Crystal & Symmetry & Case & Method & Remark & Result & experiment \\
\hline
BrClLiNa & #160 & +3% (0001) biaxial strain & PBEsol & - & static dielectric constant κ 11.7 & - \\
cubic perovskite Br$_3$CsGe & - & - & HSE06@PBE & - & calculated lowest direct bandgap 1.002 eV & - \\
MoS$_2$Te$_2$Ti & #187 & (0001) biaxial strain, ε$_∥$ = +1.5%, ε$_⊥$ = 0 & LDA & - & total magnetic moment per atom 0.00 μ_B/atom & - \\
ordered Cs$_{0.5}$Rb$_{0.5}$Cl & #123 & +2% (001) biaxial strain & PBE & - & lowest ω$_{opt}$(Γ) (< 0 if imaginary) 26.96 cm-1; mean electronic dielectric constant ε$_∞$ 2.622 & - \\
GaMnY & #129 & - & PBEsol & - & V/N 18.9 Å3/atom & - \\
HInO$_2$ & #31 & - & PBE & - & m$_e$* 0.23 m0 & - \\
rock-salt MgS & #225 & - & PBEsol+D3(BJ)-ATM & without LO-TO splitting & highest-frequency Γ mode without LO–TO splitting 264 cm-1 & highest zone-centre phonon = 240 cm⁻¹ (infrared spectroscopy) \\
SiTa & #225 & - & PBEsol & - & density 10.46 g/cm³; mean nearest-neighbour (NN) spacing 2.551 Å; a-axis length 5.101 Å; average of the 6 shortest interatomic distances from the Si site 2.551 Å & - \\
Co$_4$N & #221 & cell parameters taken from Mn$_4$N & SevenNet-l3i5 (machine-learned potential) & - & bulk modulus 197 GPa & - \\
ordered Si$_{0.5}$Ge$_{0.5}$ & #8 & - & PBE & - & V/N 22.1 Å3/atom & - \\
Co$_5$Fe$_6$Ni & #65 & (001) biaxial strain, ε$_∥$ = +1%, ε$_⊥$ = 0 & EAM (force field) & - & energy relative to the unstrained structure 2.569 meV/atom; direction-averaged in-plane stress σ$_{ip}$ (positive for tension) 3.545 GPa & - \\
ordered Hf$_{0.25}$Zr$_{0.75}$O$_2$ & #65 & cell parameters taken from HfSn$_3$O$_8$ & PBE & doubtful & m$_e$* 0.85 m0 & - \\
Ge$_2$Pd$_2$Ru$_3$Si$_3$ & #65 & - & SevenNet-l3i5 (machine-learned potential) & doubtful: it relaxed to a cell whose proportions differ from the given one's by over 8% & V/N 14.3 Å3/atom & - \\
Cr$_2$MgO$_4$ & #141 & - & rigid-ion Morse (force field) & doubtful & V/N 10.6 Å3/atom & volume = 10.31 Å³/atom (diffraction) \\
Al$_4$NbNi$_2$Ta & #8 & +0.75% (001) biaxial strain & PBEsol & - & electronic density of states near the Fermi level (within about 0.2 eV) 0.764 states/eV per atom; energy relative to the unstrained structure 0.715 meV/atom; direction-averaged in-plane stress σ$_{ip}$ (positive for tension) 1.107 GPa & - \\
NiSi$_2$Zr & #31 & +1.5% (100) biaxial strain & PBEsol & - & V/N 14.3 Å3/atom & - \\